Computed values

| Crystal | Space group | Case | Functional | Result | experiment |
|---|---|---|---|---|---|
| Ti₃YN | Pm3̄m | - | SevenNet-l3i5 (machine-learned potential) | polycrystalline longitudinal sound velocity 4.951 km/s; transverse elastic wave velocity in the polycrystal 2.063 km/s; Debye temperature ΘD from the average sound velocity 273.3 K | - |
| CuAu-type InGaAs₂ | - | -0.75% biaxial strain in the (001) plane | GGA-PBEsol | strain energy 0.835 meV/atom; average in-plane normal stress (+ tensile, − compressive) -0.683 GPa | - |
| GeSe | - | two-dimensional crystal, +0.75% biaxial strain in its plane | GGA-PBE | strain energy 0.555 meV/atom; average in-plane stress σ2D (+ tensile, − compressive) 0.224 N/m | - |
| Li₄GeO₄ | P1̄ | +1% biaxial strain in the (001) plane | PET-OMat-S (machine-learned potential) | atomic volume 10.3 Å³ per atom | unstrained Li4GeO4 (Cmcm): volume = 9.60 Å³/atom (diffraction) |